First-principles data

formula	symmetry	system	functional	remark	result	measured
rhombohedral Sc4C2Bi	R-3m	-	HSE06	-	ΔH_f -0.7 eV atom⁻¹	-
tetragonal Ta5Nb2	I4/mmm	-	SevenNet-l3i5 (machine-learned potential)	-	G_H 17.33 GPa; isotropic Young's modulus in the Voigt–Reuss–Hill (VRH) scheme 50.46 GPa; C11 232.7 GPa; C12 170.4 GPa; C13 170.6 GPa; C33 236.7 GPa	-
rock-salt gallium monotelluride	Fm-3m	-	LDA	doubtful	mean density of states in a window of roughly ±0.4 eV centred on E_F 0.442 states/eV per atom	-
monoclinic CaMgF4	C2/c	(001) surface, 7.8 Å thick film	LDA	-	electron affinity 2.0 eV	-
trigonal Zn2InSb2	P-3m1	(11-20) surface, 6.5 Å thick film	r²SCAN+SOC	doubtful: it includes the strain energy of another functional's geometry	surface energy per unit area 0.5 J m⁻²	-
tetragonal Pt3Cu4	I4/mmm	(100) surface, 6.8 Å thick film	PBEsol	-	theoretical band gap 0.0 eV	-
tetragonal CsKPdH2	I4mm	-	HSE06	-	unit cell dimension a 4.319 Å; c 13.62 Å; crystal density 3.664 g cm⁻³; average distance from each atom to its closest neighbor 2.241 Å; smallest interatomic separation 1.685 Å	-
Se2Cl	C2/m	Sb substituting for Se (3-fold site), 1 in 24	r²SCAN+D4+SOC	doubtful: it includes the strain energy of another functional's geometry	ΔE_sub -0.6 eV	-
tetragonal Sc5Ru4In	P4/mmm	(110) surface, 9.1 Å thick film	LDA	-	mean density of states in a window of roughly ±0.2 eV centred on E_F 0.799 states/eV per atom	-
orthorhombic CdNb2O6 (cadmium metaniobate)	Amm2	-	SCAN	-	average electron effective mass 1.20 mₑ	-
monoclinic Gd2CuPtAl8Ge4	C2/m	-	PBEsol	-	mean density of states in a window of roughly ±0.4 eV centred on E_F 0.440 states/eV per atom; spin polarization around the Fermi energy -50.80 %; frequency of the highest optical mode at Γ in the computed cell 353.4 cm-1; largest atomic spin magnetic moment 6.962 Bohr magnetons; mixing enthalpy with respect to R-3m GdPtAl4Ge2 and R-3m GdCuAl4Ge2 -2.958 meV/atom	-
tetragonal KNbO3 (potassium metaniobate)	P4mm	calcium-on-potassium substitution, 1 out of 8	LDA	doubtful: it includes the strain energy of another functional's geometry	ΔE_sub -2.4 eV	-
Cu4ZrS4	I-42m	-	r2SCAN	doubtful	average electron effective mass 0.81 mₑ	-
tetragonal RuCuAl3	I4mm	neutral copper vacancy, 25-atom simulation cell, with respect to the elemental phases	MS-B86bl	doubtful: it includes the strain energy of another functional's geometry	formation enthalpy 0.8 eV	-
cubic Mg7In	Fm-3m	neutral indium vacancy, simulation box of 64 atoms	HSE06	doubtful	mean density of states in a window of roughly ±0.4 eV centred on E_F 0.354 states/eV per atom	-
orthorhombic Mg2PN3	Cmc21	antimony-on-magnesium substitution, 25% Sb substitution	HSE06	-	theoretical widest DOS gap near the Fermi level E_F 0.575 eV; theoretical energy gap between occupied and unoccupied states 0.575 eV; total magnetic moment per cell 1 Bohr magnetons	undoped Mg2PN3 (Cmc21): band gap 5.0 eV (powder, diffuse reflectance)